Task: estimate the r2SCAN result for a (110)-oriented surface of boron nitride (BN) [F-43m, no. 216] (16.6 Å thick).
Answer: E_vac − E_VBM 7.0 eV

Task: estimate the HSE06@PBE result for a (11-20)-oriented ordered Ga0.5Al0.5As surface [P3m1, no. 156] (16.0 Å thick).
Answer: E_vac − E_VBM 5.5 eV

Q: What does LDA give for an atomically thin sheet of antimony telluride (Sb2Te3) [R-3m, no. 166] (thickness of 2 layers)?
A: The E_vac − E_VBM is 4.9 eV.

Q: What does PBEsol+D3(BJ) give for the (11-20) surface of wurtzite AlP [P63mc] (9.7 Å film)?
A: The E_vac − E_VBM is 5.6 eV.

Task: estimate the optB86b-vdW result for an atomically thin sheet of ordered Sn0.5Ge0.5Se2 [C2/m, no. 12] (thickness 1 layer).
Answer: E_vac − E_VBM 5.9 eV

Task: estimate the PBE0@PBE result for a (010) film of CaF2 (about 8 Å thick).
Answer: E_vac − E_VBM 10.2 eV

Task: estimate the PBE result for an atomically thin sheet of Sn3ZnO4 (remark: doubtful).
Answer: E_vac − E_VBM 5.3 eV

Task: estimate the PBE+D3(BJ) result for a (110)-oriented 3C-gallium phosphide surface (11.5 Å thick).
Answer: E_vac − E_VBM 5.3 eV
Experimentally, the (110) surface of GaP (F-43m) has an ionisation energy of 6.01 eV ((110) face).

Task: estimate the r2SCAN result for a (10-10)-oriented GaAl2B3N3P3 surface [P31m, no. 157] (4.8 Å thick).
Answer: E_vac − E_VBM 5.6 eV

Task: estimate the PBE+D3(BJ) result for an atomically thin sheet of Pt3SSe5 [R3, no. 146] (thickness of 2 layers) (remark: doubtful).
Answer: E_vac − E_VBM 5.1 eV

Task: estimate the PBE result for a (001)-oriented rutile rhodium dioxide surface (6.2 Å thick).
Answer: E_vac − E_VBM 5.3 eV

Task: estimate the PBE+D2 result for an atomically thin sheet of β-zirconium nitride iodide (thickness of 2 layers).
Answer: E_vac − E_VBM 5.1 eV

Task: estimate the LDA result for a (11-20)-oriented Zn2Hg2Se2TeS surface [R3m, no. 160] (6.4 Å thick).
Answer: E_vac − E_VBM 5.7 eV

Q: What does PBEsol give for the (001) surface of NiNbO4 [P2/c] (5.0 Å film)?
A: The E_vac − E_VBM is 6.6 eV.

Task: estimate the HSE06@PBE result for a (100)-oriented ZnCd2S2Se surface [I-4m2, no. 119] (8.1 Å thick).
Answer: E_vac − E_VBM 6.4 eV

Task: estimate the revPBE+D3(BJ) result for an atomically thin sheet of Bi2SSeTe [R3m, no. 160] (thickness of 3 layers) (remark: doubtful).
Answer: E_vac − E_VBM 5.7 eV

Task: estimate the r2SCAN result for the (001) surface of InGaAlN3 [P21] (9.8 Å film).
Answer: E_vac − E_VBM 6.3 eV

Task: estimate the PBE result for the (001) surface of MgTa2O6 [P42/mnm] (13.8 Å film).
Answer: E_vac − E_VBM 7.3 eV

Task: estimate the rSCAN result for a (100) slab of ordered Zr0.5Ti0.5O2 (ca. 8 Å thick, outermost oxygen exchanged for selenium).
Answer: E_vac − E_VBM 7.4 eV

Q: What does HSE06 give for the (11-20) surface of CuPt-ordered In2PAs [R3m] (8.4 Å film)?
A: The E_vac − E_VBM is 5.4 eV.

Task: estimate the PBE result for a (110)-oriented chalcopyrite silver gallium sulfide surface (8.2 Å thick).
Answer: E_vac − E_VBM 6.0 eV

Q: What does PBE give for an atomically thin sheet of Ag2ReCl6 [R-3, no. 148] (thickness 1 layer)?
A: The E_vac − E_VBM is 6.3 eV.

Task: estimate the PBEsol result for the (001) surface of AuTeI [P21/c] (14.3 Å film).
Answer: E_vac − E_VBM 5.8 eV

Task: estimate the PBEsol result for a (010)-oriented GaAl2Li3O6 surface [C2/m, no. 12] (12.8 Å thick).
Answer: E_vac − E_VBM 6.0 eV